DFT results

Li16 N8 O1 Ta2 [R-3] | DFT-PBE | average volume per atom: 9.7 A^3/atom
Al1 Ga1 P2 [P3m1] | PET-OMat-S (machine-learned potential) | average volume per atom: 20.9 A^3/atom
Rh3 Ru1 [P63/mmc] | DFT-PBE | average volume per atom: 14.0 A^3/atom
Cl1 I1 In2 [Amm2], biaxial ε_∥ = +2.4%, (001) plane | DFT (LDA) | average volume per atom: 30.9 A^3/atom
Ge3 N4 [I-43d] | SevenNet-l3i5+D3(BJ) (machine-learned potential) | average volume per atom: 11.4 A^3/atom
C1 Ge5 [I-4m2] | DFT-PBEsol | average volume per atom: 18.8 A^3/atom
Hf2 O8 Ti1 Zr1 [Cm] | PET-OMat-S (machine-learned potential) | average volume per atom: 13.7 A^3/atom
bcc Mo, under an applied pressure of 1.5 GPa | spline MEAM (force field) | average volume per atom: 15.8 A^3/atom [lab value: Mo (Im-3m) at ambient pressure: volume = 15.57 Å³/atom (diffraction)]
Al1 Cu1 [P-1] | DFT-r2SCAN | average volume per atom: 13.7 A^3/atom [lab value: Al1 Cu1 (C2/m): volume = 14.03 Å³/atom (diffraction)]
F12 Ga1 Rb4 Ta1 [P-3m1] | DFT-PBEsol | average volume per atom: 17.7 A^3/atom
Al2 O6 Sn1 Sr1 [R32] | DFT-PBE | average volume per atom: 10.8 A^3/atom
Zr5Al2C3 [R-3m], +3% uniaxial strain along [11-20] | PET-OMAD-S (machine-learned potential) | average volume per atom: 16.4 A^3/atom
W [Im-3m] | DFT-r2SCAN | average volume per atom: 16.0 A^3/atom [lab value: volume = 15.85 Å³/atom (298 K, diffraction)]
ThBi2 [P4/nmm] | PET-OMat-S (machine-learned potential) | average volume per atom: 32.5 A^3/atom [lab value: volume = 31.27 Å³/atom (diffraction)]
Cr1 Cu2 S4 Sn1 [I-42m] | DFT-r2SCAN (remark: doubtful) | average volume per atom: 20.2 A^3/atom
Ba2ZrSnO6 [P4/mmm], -2.4% biaxial strain in the (001) plane | rigid-ion Morse (force field) | average volume per atom: 13.9 A^3/atom
Al1 Ga1 Li2 O4 [C2221] | SevenNet-0+D3(BJ) (machine-learned potential) | average volume per atom: 10.9 A^3/atom
Hf1 Mn3 O12 Sr4 [Cmmm] | PBE+U | average volume per atom: 12.3 A^3/atom
AlB3As4 [Imm2] | PET-OMat-S+D3(BJ) (machine-learned potential) | average volume per atom: 19.9 A^3/atom
Mg1 Pb2 S2 Se1 [P-3m1] | DFT-PBEsol | average volume per atom: 23.7 A^3/atom
Al1 In5 N6 [Cm], +0.75% [100] uniaxial strain | DFT (LDA) | average volume per atom: 14.4 A^3/atom
As3 W2 [C2/m], -0.8% [100] uniaxial strain | PET-OMat-S (machine-learned potential) | average volume per atom: 17.7 A^3/atom
In1 Li1 O2 [Cmmm] | SevenNet-l3i5 (machine-learned potential) | average volume per atom: 13.9 A^3/atom
WMo [Cmmm], +1.5% uniaxial strain along [001] | DFT-PBEsol | average volume per atom: 15.6 A^3/atom
Ge4 Pb1 Si3 [P3m1] | PET-OMAD-S (machine-learned potential) | average volume per atom: 23.5 A^3/atom
Al2 Au1 In1 P4 [Pmm2] | GFN1-xTB (tight binding) | average volume per atom: 22.6 A^3/atom
C1 N2 Pb1 Ti2 [P3m1] | DFT-PBEsol | average volume per atom: 12.2 A^3/atom
Al1 Ga1 N2 [P4/mmm], -2% [001] uniaxial strain | DFT (LDA) | average volume per atom: 8.5 A^3/atom
MgInAlO4 [R3m], at 6 GPa | SevenNet-l3i5 (machine-learned potential) | average volume per atom: 11.1 A^3/atom
Ge1 Si1 [Cm], biaxial ε_∥ = -1.6%, (010) plane | DFT-PBE | average volume per atom: 21.6 A^3/atom
Ga5 In2 P7 [R3m] | DFT-PBEsol | average volume per atom: 21.6 A^3/atom
Fe2AlO4 spinel [Fd-3m], +1.5% biaxial strain in the (111) plane | CHGNet 0.3.0 (machine-learned potential) (remark: doubtful: the cells may differ in a second way, such as a distortion that only some of them made, so their differences needn't come from the stated change) | average volume per atom: 10.6 A^3/atom